We ran PBE+D3(BJ) on MoSeTe [P-6m2, No. 187] (-2.25% biaxial strain parallel to (0001)) and found that its frequency of the lowest Γ-point optical mode (negative values denote imaginary frequencies) is 32.18 cm-1.
We ran HSE03 on NiPtTe2 [P-3m1] and found that its calculated bandgap is 0.0 eV.
We ran DFT (r2SCAN) on Au2Hf [I4/mmm, No. 139] and found that its average DOS within approximately ±0.2 eV of the Fermi level is 0.471 states/eV per atom and its avg. Fermi velocity v_F is 3.372 10⁵ m/s.
We ran hybrid DFT (HSE06) on LiLaTiO4 [P4/nmm] (-1.5% biaxial strain in the (001) plane) and found that its calculated bandgap is 3.9 eV.
When a 2D sheet of GaS (gallium(II) sulfide) (+1.6% uniaxial strain along the shortest lattice vector) is calculated with DFT-PBEsol, the average nearest-neighbor distance is 2.329 Å, the geometric thickness (center to center of the outermost atoms) is 4.585 Å, the smallest first-neighbour distance of gallium is 2.329 Å, the distance from gallium to the furthest atom in its first coordination sphere is 2.433 Å and the in-plane lateral strain is -0.423 %.
When GePbCSn [P3m1, No. 156] is calculated with DFT-PBEsol (remark: doubtful: it includes the strain energy of another functional's geometry), the formation energy is 0.8 eV per atom.
When GaInPSb [Pmm2, No. 25] is calculated with DFT-PBEsol, the frequency of the lowest Γ-point optical mode (negative values denote imaginary frequencies) is 48.86 cm-1.
When MgAl2O4 (magnesium aluminate) [I4/mmm, No. 139] is calculated with rigid-ion Morse (force field), the mean atomic volume is 10 Å3/atom. Measurements on MgAl2O4 (Fd-3m) find a volume of 9.42 Å³/atom (diffraction).
We ran PBE+D3(BJ) on TiHf2Se6 [R-3, No. 148] (-1.2% strain applied along the [11-20] axis) and found that its average strain perpendicular to the loading direction is 0.248 %.
When Sn4InPdY2 [P4/mmm, No. 123] is calculated with PET-OMAD-S (machine-learned potential), the formation energy is -0.6 eV per atom.
We ran HSE06@PBE on Janus SnSSe [P3m1, No. 156] and found that its calculated minimum direct band gap is 1.976 eV.
When MnS (manganese sulfide) [P6_3/mmc, No. 194] (at a pressure of 5 GPa) is calculated with DFT (r2SCAN), the average DOS within approximately ±0.2 eV of the Fermi level is 0.102 states/eV per atom and the maximum site-projected spin moment is 3.497 μB. In experiments on MnS (α, Fm-3m) at ambient pressure, the ordered moment is 5 μB (for Mn, 4.2 K).
We ran r2SCAN+rVV10 on brucite-type H2FeO2 and found that its mean atomic volume is 8 Å3/atom. As measured, H2FeO2 (Cmcm) has a volume of 7.45 Å³/atom (diffraction).
When zincblende cadmium sulfide [F-43m, No. 216] is calculated with DFT-PBE, the ρ_calc is 4.609 g/cm³, the average nearest-neighbor distance is 2.566 Å, the unit cell dimension a is 5.927 Å and the shortest interatomic distance involving Cd is 2.566 Å. Experimentally, it has a density of 4.82 g/cm³ (cubic) and a = 5.82 Å (zincblende, synthetic).
When TiZrBa2O6 [P4/mmm, No. 123] (+2% strain applied along the [110] axis) is calculated with PET-MAD-S 1.6 (machine-learned potential), the mean atomic volume is 14 Å3/atom.
When a 2D sheet of ScGe2SbS5 (-1% uniaxial strain along the shortest lattice vector) is calculated with DFT (r2SCAN) (remark: doubtful), the electron affinity χ is 5.6 eV.
We ran DFT-PBEsol on perovskite potassium magnesium fluoride and found that its unit cell dimension a is 3.985 Å, its ρ_calc is 3.160 g/cm³, its average nearest-neighbor distance is 2.157 Å, its smallest first-neighbour distance of potassium is 2.818 Å and its distance from potassium to the furthest atom in its first coordination sphere is 2.818 Å. When it is measured, a = 3.98 Å (perovskite) and the density is 3.15 g/cm³ (perovskite, single crystal, 293 K, bulk density).
We ran DFT-PBE on cubic perovskite GeTiO3 and found that its mean atomic volume is 12 Å3/atom.
We ran MACE-MPA-0 (machine-learned potential) on a 2D sheet of PbGeS2Se2 and found that its in-plane ⟨Y_2D⟩ is 35.97 N/m.
When AgAsO2 [C2/m, No. 12] is calculated with DFT-PBEsol, the directional harmonic mean hole mass ⟨1/m_h*⟩⁻¹ is 3.077 m_e.
We ran DFT-PBEsol on cinnabar-type mercury selenide [P3_121, No. 152] (+1.5% biaxial strain parallel to (10-10)) and found that its c is 9.835 Å, its ρ_calc is 9.000 g/cm³, its average nearest-neighbor distance is 2.547 Å, its smallest first-neighbour distance of mercury is 2.545 Å and its distance from mercury to the furthest atom in its first coordination sphere is 2.556 Å. In experiments on unstrained HgSe (sphalerite, F-43m), the density is 8.25 g/cm³.
When P2O5 (phosphorus pentoxide) [Fdd2, No. 43] is calculated with DFT (LDA), the conduction-band effective mass is 0.60 m_e.
When TaNbMn4 [Amm2] is calculated with DFT-PBE, the formation energy is -0.2 eV per atom.
When InGa2As3 [Imm2] (at 1 GPa) is calculated with DFT-PBEsol, the mean atomic volume is 24 Å3/atom.
When cubic Laves phase erbium dialuminide is calculated with DFT-PBE (remark: doubtful: the run may have ended in a false, metastable or unconverged electronic or spin state), the magnetization M is 0.8 μB per atom. Measurements on it find a saturation moment per atom of 2.37 μB (C15).
When paraelectric SnPS3 (+0.75% biaxial strain parallel to (001)) is calculated with DFT-PBE, the energy relative to the unstrained structure is 0.228 meV per atom and the average in-plane stress (tensile positive) is 0.242 GPa.
When beta-tungsten disilicide (-1% biaxial strain parallel to (11-20)) is calculated with DFT-PBEsol, the mean atomic volume is 13 Å3/atom. In experiments on unstrained WSi2 (I4/mmm), the volume is 13.48 Å³/atom (diffraction).
We ran DFT-PBE on PtAl2 (platinum dialuminide) [I4/mmm, No. 139] and found that its ρ_calc is 8.989 g/cm³, its average nearest-neighbor distance is 2.600 Å, its unit cell dimension a is 3.412 Å, its c is 7.904 Å and its average distance from the Pt site to its 8 nearest neighbors is 2.717 Å. In the lab, PtAl2 (Fm-3m) shows a density of 7.963 g/cm³ (X-ray).
When rock-salt LiCl [Fm-3m] (+1% biaxial strain in the (110) plane) is calculated with GW (G₀W₀@PBE), the calculated minimum direct band gap is 9.114 eV. Experimentally, unstrained LiCl (Fm-3m) has a band gap of 9.5 eV (approximate, exciton absorption not clearly separated, optical absorption).
We ran WC on W2MoSi6 [C222] (-1.5% uniaxial strain along [001], other dimensions held) and found that its calculated bandgap is 0.0 eV.
We ran DFT-PBE on Ba2ZrNbO6 [Fm-3m] and found that its average DOS within approximately ±0.2 eV of the Fermi level is 0.223 states/eV per atom, its modulus of rigidity (Hill average) is 86.63 GPa, its modulus of elasticity (Hill average) is 220.0 GPa, its single-crystal elastic constant C11 is 302.9 GPa, its single-crystal elastic constant C12 is 87.32 GPa and its single-crystal elastic constant C44 is 74.82 GPa.
We ran DFT-PBE on AgTa [Cmmm, No. 65] (using the WAg cell parameters) (remark: without LO-TO splitting) and found that its highest-frequency Γ mode without LO–TO splitting is 174 cm-1.